DFT results

With OFR2, we obtain for Ti10CdIn (space group C2/m) a formation energy of -0.05 eV/atom. With RS-DDH+SOC, we obtain for Na₄GaI₅ (space group I4/m, no. 87) a calculated band gap of 4.08 eV. With PET-OMat-S (machine-learned potential), we obtain for MnCo2Ge (space group Fm-3m) (at 5 GPa) a lowest optical phonon at the zone centre (negative if imaginary) of 224.1 cm⁻¹. With PET-OMat-S (machine-learned potential), we obtain for TiRhAg₂ (space group I4/mmm, no. 139) (at 4.5 GPa) a lowest optical phonon at the zone centre (negative if imaginary) of 111.7 cm⁻¹. Calculations on Fe₂BiSbO₈ (space group Immm, no. 71) (+1.6% uniaxial strain along [100]) with SevenNet-0 (machine-learned potential) yield a volume of 12.1 Å³/atom. Calculations on AgPdCuSn (space group I4̄m2, no. 119) with vdW-DF2 yield a density of states within about 0.2 eV of the Fermi level of 0.423 states/eV per atom, a mean Fermi velocity of 7.792 10⁵ m/s, a Drude plasma energy (mean over directions) of 6.300 eV, a Drude plasma energy (in the basal plane) of 6.207 eV, a Drude plasma energy (along c) of 6.481 eV and a resistivity times mean free path, ρλ (mean over directions) of 10.48 10⁻¹⁶ Ω m². With PBEsol, we obtain for ScPt2In (space group Cmcm) a phonon-limited resistivity at 300 K of 20.7 μΩ cm. Calculations on cubic Laves phase NbCr₂ (-2.4% uniaxial strain along [110]) with r2SCAN yield a density of states within about 0.2 eV of the Fermi level of 0.978 states/eV per atom, an energy relative to the unstrained cell of 4.638 meV/atom and a uniaxial stress, positive in tension of -4.612 GPa. With r2SCAN, we obtain for In₃GaAlP₅ (space group Cm, no. 8) a static dielectric constant of 11.8. With optB88-vdW, we obtain for Hf₂BSe (space group R3m, no. 160) a formation energy of -1.04 eV/atom. Calculations on Ir2AuZn3 (space group Cmmm) with PET-OMAD-S (machine-learned potential) yield a volume of 13.9 Å³/atom. With r2SCAN+D3(BJ), we obtain for HSF (space group P2₁2₁2₁, no. 19) (remark: doubtful: it relaxed to a cell whose proportions differ from the given one's by over 8%) a lowest optical phonon at the zone centre (negative if imaginary) of 56.37 cm⁻¹. Calculations on 2H-tungsten disulphide (-4.5% uniaxial strain along [1-100], other dimensions held) with r2SCAN+D3(BJ) yield an energy relative to the unstrained cell of 32.67 meV/atom and a uniaxial stress, positive in tension of -13.44 GPa. With AM05, we obtain for Ti₃Ga (space group Pm3̄n, no. 223) a density of states within about 0.2 eV of the Fermi level of 1.211 states/eV per atom. Calculations on LaZn₃Si (space group I4mm, no. 107) with r2SCAN yield a volume of 18.7 Å³/atom. With PBEsol, we obtain for Mg3Sc3Au2 (space group P-62m) a calculated band gap of 0.00 eV. With r2SCAN, we obtain for Zn4HgS5 (space group R3m) a volume of 20.7 Å³/atom. With rVV10, we obtain for Ni5SbTe2 (space group I4/mmm) (at 8 GPa) a density of states within about 0.2 eV of the Fermi level of 0.739 states/eV per atom. With HSE12, we obtain for FePd₂Pt (space group P4/mmm, no. 123) a density of states within about 0.4 eV of the Fermi level of 0.349 states/eV per atom, a spin polarisation near the Fermi level of -39.97 %, a highest zone-centre vibration of the computed cell of 251.3 cm⁻¹, a largest spin moment on one atom of 3.905 μB and an energy of mixing from FePt3 and FePd3 in the Pm-3m structure of 1.631 meV/atom. With SevenNet-0 (machine-learned potential), we obtain for Sc3BiAs4O16 (space group P2) a highest zone-centre vibration of the computed cell of 828.8 cm⁻¹ and an energy of mixing from BiAsO4 and ScAsO4 in the Pbcn structure of 16.17 meV/atom. Calculations on In2HgTe2 (space group P21/m) with r2SCAN yield a lowest optical phonon at the zone centre (negative if imaginary) of 18.71 cm⁻¹. Calculations on Sc2S (space group P4/nmm) (+0.75% biaxial strain in the (100) plane) with r2SCAN+D3(BJ) yield a density of states within about 0.2 eV of the Fermi level of 0.689 states/eV per atom, an energy relative to the unstrained cell of 0.948 meV/atom and a mean in-plane stress, positive in tension of 0.986 GPa. Calculations on BaGe₂O₃ (space group Imma, no. 74) with PBEsol yield a mean electron effective mass of 0.36 m_e. With r2SCAN+D4, we obtain for zinc aluminate (space group Imma, no. 74) a formation energy of -2.82 eV/atom. In experiments on ZnAl2O4 (cubic, Fd-3m), the formation enthalpy is -3.06 eV/atom. With PBEsol, we obtain for BaY2O4 (space group Cmcm) a volume of 15.4 Å³/atom. Calculations on rock salt gallium(III) nitride with HSE06 yield a volume of 9.3 Å³/atom. When GaN (P63mc) is measured, the volume is 11.52 Å³/atom (diffraction). Calculations on Y2In3Ga3N8 (space group P3m1) with PBEsol yield a bulk modulus of 139 GPa. Calculations on MgZn₃Se₃Te (space group P3m1, no. 156) with PET-OMAD-S (machine-learned potential) yield a bulk modulus of 54 GPa. Calculations on Ti₂SSeTe₂ (space group Pm, no. 6) with r2SCAN+rVV10 (remark: without LO-TO splitting) yield a highest zone-center phonon frequency of 342 cm-1. Calculations on K₄Sr₄AsPBi₂ (space group I4mm, no. 107) with HSEsol (remark: doubtful) yield a hole mass (harmonic mean over directions) of 2.308 m_e. With r2SCAN+SOC, we obtain for Ti₃Cu (space group Pm3̄n, no. 223) a volume of 15.4 Å³/atom. Experiment gives Ti3Cu (P4/mmm) a volume of 15.53 Å³/atom (diffraction). Calculations on LiAg₃O₂ (space group Pn3̄m, no. 224) with MS-PBEl yield a formation energy of -0.11 eV/atom.